First-principles data

Ca3Th2ZrP6 in No. 12 by r2SCAN shifted to the HSE06 gap → theoretical excess of the optical onset over the energy gap 0.63 eV, photon energy at which the direct absorption coefficient reaches 10 μm⁻¹ 1.33 eV, linear absorption coefficient (direct transitions, 589 nm) 36 per μm, ideal solar cell efficiency for a 0.5 μm thick absorber with direct absorption only 7.7 %
La3Sn7 in Cmmm by r2SCAN → cell volume per atom 28.9 Å3/atom; vs expt.: volume = 28.15 Å³/atom (293 K, diffraction)
V3CrNi12 in No. 123 by r2SCAN → net magnetic moment μ 0.34 μB/atom
SrPdBN in P4/nmm by HSE06 → theoretical smallest direct band-gap energy Eg,dir 0.74 eV, theoretical band gap including spin-orbit coupling 0.23 eV, theoretical SOC-corrected minimum direct gap 0.73 eV